Calculated properties

| Crystal | Symmetry | Theory | Remark | Result | observed |
|---|---|---|---|---|---|
| Al2W3O12 | Pbcn | HSEsol | - | NAC-corrected ω$_{max}$ at Γ 1092 cm⁻¹ | - |
| tetragonal In | I4/mmm, No. 139 | B3LYP | - | volume per atom 29.4 A^3/atom | volume 25.49 Å³/atom (diffraction) |
| Ta$_{2}$AlC MAX phase | - | r2SCAN+D4 | - | ΔE$_{f}$ -0.60 eV per atom | - |
| columbite CoNb$_{2}$O$_{6}$ | - | r2SCAN+rVV10 | - | volume per atom 11.2 A^3/atom | volume 11.32 Å³/atom (diffraction) |
| ZrI3 | Pmmn | r2SCANh | - | calculated E$_{g}$^dir 1.14 eV | - |
| hcp Co | P6$_{3}$/mmc, No. 194 | BEEF-vdW | - | volume per atom 11.1 A^3/atom | volume 11.07 Å³/atom (diffraction) |
| Th3P4-type Nd$_{3}$Te$_{4}$ | - | B3LYP | 4f moments left out | total magnetic moment per atom 0.00 μ_B/atom | - |
| tetragonal NdTe$_{2}$ | P4/nmm, No. 129 | SCAN | - | volume per atom 30.7 A^3/atom | volume 29.30 Å³/atom (diffraction) |
| orthoferrite TmFeO$_{3}$ | - | DFT-PBE | - | ΔE$_{f}$ -2.45 eV per atom | - |
| tetragonal RhGa$_{3}$ | P4$_{2}$/mnm, No. 136 | HSE06+D3 | - | length of lattice vector a 6.423 Å; lattice parameter c 6.419 Å | a = 6.481, c = 6.527 Å (powder XRD) |
| Ni31Si12 | P321 | r2SCAN+D3 | - | ΔE$_{f}$ -0.50 eV per atom | formation enthalpy -1850 kJ/mol |
| 9R-BaRuO$_{3}$ | - | PBE0 | - | volume per atom 13.9 A^3/atom | volume 13.78 Å³/atom (diffraction) |